crystal  symmetry  system  experiment  method  remark  result
Ni2Pd2SbAs  P4mm  -  -  PBEsol  -  calculated energy gap 0.0 eV
BaSrMg2In6  C222  -3% biaxial strain parallel to (001)  -  r2SCAN+SOC  -  calculated energy gap 0.0 eV
gray arsenic  -  under uniaxial strain of +2% in the [1-100] direction, other dimensions fixed  -  vdW-DF3-opt2  -  energy difference ΔE with respect to the unstrained lattice 3.442 meV per atom; uniaxial stress σ (positive in tension) 2.553 GPa
K2LiScBr6  I4/m  -  -  r2SCAN+rVV10  -  photon energy at which the absorption coefficient reaches 10 μm⁻¹ 3.765 eV; reflectivity R(λ = 589 nm) 10.61 %; index of refraction at 589 nm 1.966; k (589 nm) 0.000; index of refraction at 193 nm 2.114; k (193 nm) 0.680
HfZnGa2  P4/mmm  -  -  MACE-MPA-0 (machine-learned potential)  without LO-TO splitting  highest phonon wavenumber at q = 0 (without LO–TO splitting) 191 cm^-1
Pt3AgAu  P1  -  -  PBEsol  -  heat of formation 0.0 eV/atom
BeSnPAs  I212121  -  -  PBEsol  -  volume 21 Å3/atom
r-TiAl2  -  +2% biaxial strain parallel to (001)  unstrained TiAl2 (Cmmm): volume = 16.09 Å³/atom (diffraction)  MEAM (force field)  -  volume 17 Å3/atom
La2GaAl2Sn  P-6m2  -  -  PET-MAD-S 1.6 (machine-learned potential)  -  bulk modulus K 69 GPa
Rb3SbBr6  Fm-3m  at 6 gigapascals  -  r²SCAN  -  volume 34 Å3/atom
Na2AuCoO4  Pm  at 2 gigapascals  -  PBEsol  -  volume 13 Å3/atom
C3H6Cl6Si3  P-1  at 1 gigapascals  -  r2SCAN+D3(BJ)  doubtful  CBM effective mass 2.33 m0
Rb5CuBiAs  R3m  -  -  SevenNet-l3i5 (machine-learned potential)  -  heat of formation -0.3 eV/atom
Sc2Ir3Sn2  R3m  -  -  MACE-MPA-0 (machine-learned potential)  without LO-TO splitting  highest phonon wavenumber at q = 0 (without LO–TO splitting) 229 cm^-1
Y3Co4As4  Immm  -  -  r²SCAN  -  heat of formation -0.8 eV/atom
RhNiCu3Al5  P4mm  -  -  PBEsol  -  lowest ω_opt(Γ) (< 0 if imaginary) 81.57 cm^-1
MgTaAu6  P4/mmm  -2.4% biaxial strain parallel to (100)  -  PBEsol  -  volume 17 Å3/atom
8H-SiC  P63mc  +1.8% shear strain between [11-20] and [1-100]  unstrained SiC (phase not stated): refractive index = 2.7  GW (G0W0@HSE06)  -  photon energy at which the absorption coefficient reaches 10 μm⁻¹ 5.750 eV; reflectivity R(λ = 589 nm) 18.79 %; index of refraction at 589 nm 2.530; k (589 nm) 0.000; index of refraction at 193 nm 3.668; k (193 nm) 0.478
Ba3ZnSe4  R-3c  -  -  PBEsol  -  c33 68.27 GPa; c44 16.03 GPa; νH 0.273; polycrystalline longitudinal sound velocity 3.565 km/s; aggregate shear-wave velocity VS 1.993 km/s; Debye temperature from elastic constants 209.6 K
GeSi5  P-3m1  -1% axial strain in the [0001] direction  -  CHGNet 0.3.0 (machine-learned potential)  -  lowest ω_opt(Γ) (< 0 if imaginary) 33.89 cm^-1
SnSi3O6  R-3  -  -  HSE06  doubtful: it includes the strain energy of another functional's geometry  energy measured from that of the R3 ordering with an unlike-pair fraction of 46% 31.39 meV per atom
Ti2Sn2S7Se  P3m1  in the unit cell of Hf2Sn2S7Se  -  HISS  -  calculated Eg (direct) 1.394 eV
Co5Pd2  C2/m  in the unit cell of Co5Ni2  -  r²SCAN  -  calculated energy gap 0.0 eV
CaFeOTe  P21/m  +2% biaxial strain parallel to (001)  -  HSE06  -  maximum atom-resolved spin moment 3.539 Bohr magnetons
GaSb (gallium(III) antimonide)  Cmcm  -  -  PBEsol  -  volume 23 Å3/atom
Cd2Hg4S3Se3  Cm  -  -  PET-MAD-S 1.6 (machine-learned potential)  without LO-TO splitting  highest phonon wavenumber at q = 0 (without LO–TO splitting) 274 cm^-1
MgGeO3 (magnesium metagermanate)  P21/m  -  MgGeO3 (phase not stated): refractive index = 1.741 (at 589 nm, least principal value)  HSE06+BSE  -  Eb (lowest direct exciton) 0.762 eV; excitation energy of the lowest-lying bright excitonic state 4.646 eV; BSE refractive index at 589 nm 1.803
rhombohedral lanthanum aluminium oxide  R-3c  -  -  MGGAC  -  orientationally averaged effective hole mass (harmonic average) 1.644 m0
Eu2MgZnAl6  C222  -  -  HISS  -  D(E) averaged from about 0.2 eV below to about 0.2 eV above EF 0.205 states/eV per atom; spin polarization near the Fermi level -2.74 %; maximum atom-resolved spin moment 7.000 Bohr magnetons
SnZnO2  P21/m  at 5 GPa  -  LDA  -  volume 13 Å3/atom
MnFe4Pt3  Pmm2  in the unit cell of MnFe4Ni3  -  PBEsol  doubtful  magnetization M 0.3 μ_B/atom
Nb2SnTe6  C2/m  -  -  r2SCAN+D3(BJ)  -  heat of formation -0.3 eV/atom